Calculated properties

At the DFT (PBEsol) level, ordered Nb0.5Ta0.5C in P4/mmm shows a mean atomic volume of 11.0 Å³ per atom.
When BN (F-43m) is measured, the volume is 5.91 Å³/atom (diffraction). At the rev-vdW-DF2 level, boron nitride in Fmm2 shows a mean atomic volume of 9.0 Å³ per atom.
According to PET-MAD-S 1.6 (machine-learned potential), PtPdTe4 in P2/m (under biaxial strain of -1% in the (001) plane) has a mean atomic volume of 25.5 Å³ per atom.
At the GFN1-xTB (tight binding) level, ordered InP0.4As0.6 in R3m (under biaxial strain of +0.75% in the (11-20) plane) shows a mean atomic volume of 27.6 Å³ per atom.
According to PBE+D3(BJ), ordered FeSe0.5Te0.5 in P4/nmm (+1% [110] uniaxial strain) has a mean atomic volume of 18.9 Å³ per atom.
At the PET-OMat-S (machine-learned potential) level, MgY2O4 in I4/mmm shows a mean atomic volume of 12.2 Å³ per atom.
According to DFT-LDA, ordered Cd0.2Zn0.8Te in I-4m2 has a mean atomic volume of 28.2 Å³ per atom.
In the lab, AgAl (R-3m) shows a volume of 17.18 Å³/atom (diffraction). At the r2SCAN+SOC level, AgAl in P2_13 shows a mean atomic volume of 16.6 Å³ per atom.
Experimentally, LaScO3 (Pnma) has a volume of 13.31 Å³/atom (diffraction). According to DFT (PBE), lanthanum scandium oxide in P3m1 has a mean atomic volume of 14.2 Å³ per atom.
According to WC, zinc-blende Si0.5Ge0.5 has a mean atomic volume of 21.4 Å³ per atom.
According to DFT (PBEsol), PbPdCo2O4 in P2/m has a mean atomic volume of 11.3 Å³ per atom.
According to MACE-MPA-0 (machine-learned potential), CoZnTe2 in R3m (+1.5% [1-100] uniaxial strain) has a mean atomic volume of 26.7 Å³ per atom.
According to PET-OMat-S (machine-learned potential), Ta2NbN3 in Pmm2 (+2% [010] uniaxial strain) has a mean atomic volume of 11.7 Å³ per atom.
According to DFT (PBEsol), CeRuPO in P4/nmm (under 10 GPa) has a mean atomic volume of 14.5 Å³ per atom.
At the DFT (PBEsol) level, In2GaAsSb2 in C2 shows a mean atomic volume of 24.3 Å³ per atom.
At the r2SCAN meta-GGA level, ordered Ge0.5Si0.5O2 in P2_1 (under 4 GPa) shows a mean atomic volume of 13.5 Å³ per atom.
When unstrained Sb2S3 (Pnma) is measured, the volume is 24.16 Å³/atom (diffraction). At the PBE+D3(BJ) level, antimony(III) sulfide in R-3m (under biaxial strain of -0.5% in the (0001) plane) shows a mean atomic volume of 23.5 Å³ per atom.
When unstrained LuTaO4 (P2/c) is measured, the volume is 11.92 Å³/atom (diffraction). According to PET-OMAD-S (machine-learned potential), lutetium orthotantalate in P2/c (under biaxial strain of +1.5% in the (001) plane) has a mean atomic volume of 12.7 Å³ per atom.
According to DFT (PBE), PdB3P3 in Amm2 has a mean atomic volume of 16.4 Å³ per atom.
In experiments on K3Sb (P63/mmc), the volume is 42.02 Å³/atom (diffraction). At the DFT-LDA level, hexagonal tripotassium antimonide shows a mean atomic volume of 39.2 Å³ per atom.
According to DFT-LDA, osmium(VI) oxide in Pm-3m has a mean atomic volume of 12.4 Å³ per atom.
According to SevenNet-0 (machine-learned potential), Pb2ZrTaO6 in P4/mmm has a mean atomic volume of 14.3 Å³ per atom.
At the MACE-MPA-0 (machine-learned potential) level, TiVFe2 in P4/mmm (+1.2% [001] uniaxial strain) shows a mean atomic volume of 12.4 Å³ per atom.
At the DFT (PBE) level, BAlN2 in P-6m2 shows a mean atomic volume of 10.2 Å³ per atom.
Experimentally, ZrO2 (P21/c) has a volume of 11.88 Å³/atom (diffraction). At the rigid-ion Morse (force field) level, zirconium oxide in Pnma shows a mean atomic volume of 22.0 Å³ per atom.
When unstrained MnTe (Fm-3m) is measured, the volume is 26.73 Å³/atom (diffraction). According to DFT (PBE), MnTe in P63/mmc (-0.5% biaxial strain in the (0001) plane) has a mean atomic volume of 24.1 Å³ per atom.
According to RPBE, ScZnTlC2 in P-4m2 (under 15 GPa) has a mean atomic volume of 15.0 Å³ per atom.
At the DFT (PBEsol) level, HfWO4 in Pc shows a mean atomic volume of 10.8 Å³ per atom.
According to PBE+D3(BJ), Bi2Sr2MgCu2O8 in I4/mmm (under 4.5 GPa) has a mean atomic volume of 13.2 Å³ per atom.
According to PET-OMat-S (machine-learned potential), As3Sb in Pm has a mean atomic volume of 24.8 Å³ per atom.
At the DFT (PBEsol) level, InB2Sb2As in Imm2 shows a mean atomic volume of 20.7 Å³ per atom.
According to PET-OMat-S (machine-learned potential), TbCo2Ni3 in Cmmm (under biaxial strain of -2% in the (100) plane) has a mean atomic volume of 13.3 Å³ per atom.